Simulation summary

Within MS2, hexagonal Sc2TaBiN4 (P-6m2) is found to have a density of states within about 0.2 eV of the Fermi level of 0.267 states/eV per atom. PtCu5 (P4/mmm) was studied in RPBE, where its density of states within about 0.2 eV of the Fermi level equals 0.352 states/eV per atom. beta-tin silicon was studied in PBEsol, where its density of states within about 0.2 eV of the Fermi level equals 0.353 states/eV per atom and its mean Fermi velocity equals 12.83 10⁵ m/s. Within LDA, FeMn2Sn (Fm-3m) is found to have a density of states within about 0.2 eV of the Fermi level of 0.785 states/eV per atom, a mean Fermi velocity of 2.653 10⁵ m/s, a spin polarisation near the Fermi level of -6.16 % and a largest spin moment on one atom of 2.653 μB. Within vdW-DF2, HfTi4C2N3 (R3m) (-1% biaxial strain in the (0001) plane) is found to have a density of states within about 0.2 eV of the Fermi level of 0.298 states/eV per atom. Within PBEsol, gamma-titanium monohydride (P42/mmc) is found to have a density of states within about 0.2 eV of the Fermi level of 0.568 states/eV per atom and a mean Fermi velocity of 2.526 10⁵ m/s. rhombohedral SnSi4CGe4 (R3m) was studied in LDA (remark: doubtful), where its density of states within about 0.2 eV of the Fermi level equals 0.109 states/eV per atom. orthorhombic Ga3N2As (Imm2) was studied in LDA, where its density of states within about 0.2 eV of the Fermi level equals 0.046 states/eV per atom. In the lab, LaCrGe3 (P63/mmc) shows an ordered moment of 1.4 μB (hexagonal perovskite, for Cr, 5 K, neutron powder diffraction). Within WC, hexagonal LaCrGe3 (P63/mmc) is found to have a density of states within about 0.2 eV of the Fermi level of 0.348 states/eV per atom, a spin polarisation near the Fermi level of -58.36 % and a largest spin moment on one atom of 1.342 μB. Within PBEsol, gallium-II (I-43d) (uniaxial [110] strain of +3%) is found to have a density of states within about 0.2 eV of the Fermi level of 0.437 states/eV per atom. trigonal TaTiS2Se2 (P3m1) was studied in vdW-DF2, where its density of states within about 0.2 eV of the Fermi level equals 0.502 states/eV per atom. Within PBE+D3(BJ), cubic SrLi (Pm-3m) is found to have a density of states within about 0.2 eV of the Fermi level of 1.017 states/eV per atom and a mean Fermi velocity of 4.911 10⁵ m/s. Within r2SCAN, trigonal zirconium ditelluride (P-3m1) (+2% isotropic strain within the (0001) plane) is found to have a density of states within about 0.2 eV of the Fermi level of 0.228 states/eV per atom and a mean Fermi velocity of 4.538 10⁵ m/s. monoclinic niobium ditelluride (C2/m) was studied in r2SCAN+D3(BJ), where its density of states within about 0.2 eV of the Fermi level equals 0.386 states/eV per atom. Within r2SCAN, trigonal Ti3VAl2C2 (P3m1) is found to have a density of states within about 0.2 eV of the Fermi level of 0.400 states/eV per atom. Within PBEsol, hexagonal CoBC (P-6m2) (pressure: 3 GPa) is found to have a density of states within about 0.2 eV of the Fermi level of 1.022 states/eV per atom, a mean Fermi velocity of 1.934 10⁵ m/s, a spin polarisation near the Fermi level of -85.91 % and a largest spin moment on one atom of 1.526 μB. Within SCAN, tetragonal Nb2Cr2CN (P4mm) is found to have a density of states within about 0.2 eV of the Fermi level of 0.400 states/eV per atom. TiTa (Cmmm) (on the lattice of TiW) was studied in revTPSS, where its density of states within about 0.2 eV of the Fermi level equals 1.466 states/eV per atom and its mean Fermi velocity equals 4.199 10⁵ m/s. orthorhombic AgInSn (Amm2) was studied in PBEsol (remark: doubtful), where its density of states within about 0.2 eV of the Fermi level equals 0.356 states/eV per atom. Within LDA, ZrGa2 (Fddd) is found to have a density of states within about 0.2 eV of the Fermi level of 0.760 states/eV per atom. orthorhombic HfZr4CN4 (Imm2) (shear strain of +1.5% between the [100] and [001] directions) was studied in PBEsol, where its density of states within about 0.2 eV of the Fermi level equals 0.310 states/eV per atom, its energy relative to the unstrained cell equals 1.903 meV/atom and its shear stress equals 3.430 GPa. Within SCAN, Cd3CSe (Pmmm) is found to have a density of states within about 0.2 eV of the Fermi level of 0.069 states/eV per atom. Within optB88-vdW, monoclinic PdCo2NiO4 (P2/m) (-2.25% isotropic strain within the (100) plane) (remark: doubtful) is found to have a density of states within about 0.2 eV of the Fermi level of 0.218 states/eV per atom. Within PBE, ZrWC (P3m1) is found to have a density of states within about 0.2 eV of the Fermi level of 0.516 states/eV per atom, a mean Fermi velocity of 2.052 10⁵ m/s, a shear modulus (Hill average) of 81.62 GPa, a Young's modulus (Hill average) of 217.8 GPa, an elastic constant C11 of 379.4 GPa and an elastic constant C12 of 145.2 GPa.